DFT results

Formula  Symmetry  Case  Theory  Remark  Result  expt.
ScInN2  P4/mmm  +2.4% shear strain between [001] and [110]  GW (G₀W₀@PBE)  -  calculated E_gap 1.17 eV  -
beta-Sn  I41/amd  -  GFN1-xTB (tight binding)  without LO-TO splitting  highest-frequency Γ mode without LO–TO splitting 210 cm-1  highest zone-centre phonon = 125.1 cm⁻¹ (beta-Sn, body-centred tetragonal, 300 K, Raman scattering)